Simulation summary

Q: What does PBEsol give for CsHgN3O6 in R3 (-4.5% biaxial strain in the (0001) plane, other dimensions held)?
A: The E_strained − E_unstrained is 15.55 meV atom⁻¹ and the half-trace of the in-plane stress tensor (compression negative) is -3.728 GPa.

Task: estimate the HSE06 result for BiNiNO in No. 129 (remark: doubtful: it includes the strain energy of another functional's geometry).
Answer: formation energy -0.09 eV atom⁻¹

Q: What does PET-OMAD-S (machine-learned potential) give for NaGaW2O8 in P-3m1 (remark: without LO-TO splitting)?
A: The highest Γ-point phonon frequency is 1006 cm-1.

Task: estimate the MACE-MPA-0 (machine-learned potential) result for Ti2Rh2Co2ZnAl in Imma.
Answer: speed of sound (shear waves, polycrystal) 3.057 km/s and θD^el 430.5 K

Task: estimate the PBEsol result for IrCo4Al5 in P4/mmm.
Answer: softest optical mode frequency at q = 0 (negative if unstable) 87.47 cm-1

Q: What does PET-OMat-S (machine-learned potential) give for Sc5HfAu4 in P4/mmm?
A: The formation energy is -0.64 eV atom⁻¹.

Task: estimate the SOGGA result for cobalt gold copper germanide (CoAu₂CuGe₂) in No. 71.
Answer: N(E) within ~0.4 eV of EF 0.618 states/eV per atom

Q: What does PBEsol give for wurtzite mercury telluride in No. 186 (remark: without LO-TO splitting)?
A: The highest Γ-point phonon frequency is 136 cm-1.
Experiment gives HgTe (zinc blende, F-43m) a highest zone-centre phonon of 116 cm⁻¹ (film, 1.5 K, resonant Raman scattering).